DFT results

When WPdSi₂ [P4/mmm, #123] is calculated with HSE06 hybrid DFT, the calculated E_gap is 0.0 eV.
We ran r2SCAN meta-GGA on ordered Cd₀.₂₅Zn₀.₇₅O [R3m, #160] and found that its calculated E_gap is 0.5 eV. In experiments on Cd0.25Zn0.75O (alloy, P63mc), the band gap is 2.46 eV (film, near-band-edge luminescence).
When A15 Ti₃Pt ((111) plane strained biaxially by -1%) is calculated with HSE06 hybrid DFT, the calculated E_gap is 0.0 eV. As measured, unstrained Ti3Pt (A15, Pm-3n) has a band gap of 0 eV (a metal, no gap).
We ran DFT-LDA on CoPd₅ [P6̄2m, #189] ((101̄0) plane strained biaxially by +0.75%) and found that its calculated E_gap is 0.0 eV.
We ran r2SCAN+D3(BJ) on germanium dichloride (GeCl₂) [Pnma, #62] and found that its calculated E_gap is 1.6 eV.
We ran HISS on VMo₃Ru₄ [P6̄m2, #187] and found that its calculated E_gap is 0.0 eV.
When Hf₅Pt₃ [P4̄m2, #115] (uniaxial strain ε = +1% along [001]) is calculated with optPBE-vdW, the calculated E_gap is 0.0 eV.
We ran HISS+SOC on Hf₂CoCuGe₂ [P3m1, #156] and found that its calculated E_gap is 0.0 eV.
When V₄TiC₄ [I4/m, #87] is calculated with DFT-LDA, the calculated E_gap is 0.0 eV.
When LiScPtSn [F4̄3m, #216] ((001) plane strained biaxially by +2%) is calculated with r2SCAN meta-GGA, the calculated E_gap is 0.9 eV.
We ran HSE06 hybrid DFT on HgP₂ [Pna2₁, #33] and found that its calculated E_gap is 1.9 eV.
We ran HSE12 on strontium hexafluorogermanate (SrGeF₆) [Fm3̄m, #225] and found that its calculated E_gap is 9.3 eV.